Q: What does PBE+D3 give for cubic rubidium manganese trifluoride?
A: The local spin moment on Mn is 4.16 μ_B.

Task: estimate the HSEsol result for InKS2 (C2/c).
Answer: theoretical bandgap 3.21 eV

Task: estimate the RPBE result for Eu3Fe5O12 (Ia-3d).
Answer: ΔEf -1.81 eV/atom

Measurements on Ba4B11O20F (Cmc21) find a volume of 12.04 Å³/atom (296 K, diffraction).
Task: estimate the BLYP result for Ba4B11O20F (Cmc2_1).
Answer: atomic volume 13.0 Å^3/atom

When Th3N4 (R-3m) is measured, the band gap is 1.7 eV.
Task: estimate the PBE0 result for thorium(IV) nitride (R-3m).
Answer: theoretical bandgap 3.11 eV

In the lab, SiP2O7 (Pa-3) shows a highest zone-centre phonon of 1234 cm⁻¹ (cubic, polycrystal, Ag mode, Raman spectroscopy).
Task: estimate the r2SCAN, harmonic result for cubic silicon pyrophosphate (Pa-3) (remark: without LO-TO splitting).
Answer: highest optical phonon frequency at Γ 1362 cm-1

When SrAuSi3 (I4mm) is measured, a = 4.409, c = 9.947 Å.
Q: What does LDA give for SrAuSi3 (I4mm)?
A: The lattice parameter along the a axis is 4.361 Å and the c-axis length is 9.767 Å.

Task: estimate the AM05 result for NbSe3 (P21/m).
Answer: ΔEf -0.71 eV/atom

Experimentally, NdB4 (P4/mbm) has a formation enthalpy of -0.552 eV per atom (give or take 0.016, at 298 K).
Task: estimate the MS2 result for NdB4 (P4/mbm).
Answer: ΔEf -0.58 eV/atom

Task: estimate the r2SCAN+U with independent particles and HSE06's gap, at long wavelengths result for T′-phase neodymium cuprate (r2SCAN+U relaxed structure).
Answer: real part of the refractive index 2.16 and optical anisotropy Δn 0.277

Task: estimate the HSEsol result for W2BiEuO9 (Pnma).
Answer: local spin moment on Eu 5.88 μ_B

As measured, CuH (P63mc) has a formation enthalpy of 5.1 kcal/mol (298 K).
Q: What does HSE06+D3 give for CuH (P63mc)?
A: The ΔEf is 0.07 eV/atom.